First-principles data

Compound	Space group	measured	Method	Volume [Å^3/atom]
Na2CuSb2	C2/m	-	r2SCAN+rVV10	24
K2Co3ScF12	C2/m	-	r2SCAN+U	16
BaSr2ThSe7	Imm2	-	r2SCAN+rVV10	30
ScHfMo4	F-43m	-	r2SCAN	18
ZrVIr	Amm2	-	r2SCAN	17
CsErSe2	R-3m	-	r2SCAN+rVV10	31
C4H2Cl2N4O3	P2_1/c	volume = 13.05 Å³/atom (100 K, diffraction)	r2SCAN+rVV10	13
Sc6CO2N2	C2/m	-	r2SCAN	13
Au6In2Sb	P-3m1	-	r2SCAN	21
HfTiZnN	Cmcm	-	r2SCAN	14
Zr2Ta4C3As3	C2/c	-	r2SCAN	15
In2Sb2O5Cl2	P-1	-	r2SCAN+rVV10	19
C11H11CdNO5	P-1	-	r2SCAN+rVV10	10
LiBSe2	I-42d	-	r2SCAN	18
Na2HoTmSe4	P2/m	-	r2SCAN+rVV10	25
Cs2CoCl4	Pnma	-	r2SCAN+U+rVV10	32
TiCo2Rh	P4/mmm	-	r2SCAN	13
RbTlInCl6	P312	-	r2SCAN+rVV10	32
HgCd3Se4	Pmn21	-	r2SCAN+rVV10	29
MgV2O4	P1	MgV2O4 (Fd-3m): volume = 10.66 Å³/atom (diffraction)	r2SCAN+U	11
Cu3AuAl2	I4_1/amd	-	r2SCAN	13
Ba4AgGa5Se12	P-4	-	r2SCAN+rVV10	28
Cu4MnS4	I-42m	-	r2SCAN	17
BiCmO3	C2/m	-	r2SCAN	16